Computed values

| Crystal | Symmetry | System | Functional | Result | measured |
|---|---|---|---|---|---|
| PbZrO3 | P4mm, tetragonal | (100) in-plane biaxial strain of +3.6%, no out-of-plane cell relaxation | PBEsol | electron effective mass 0.36 m_e | - |
| 1T-HfSe2 | P-3m1, trigonal | - | optB88-vdW | theoretical band gap 0.60 eV | band gap 1.31 eV (20 K, transmittance and thermoreflectance) |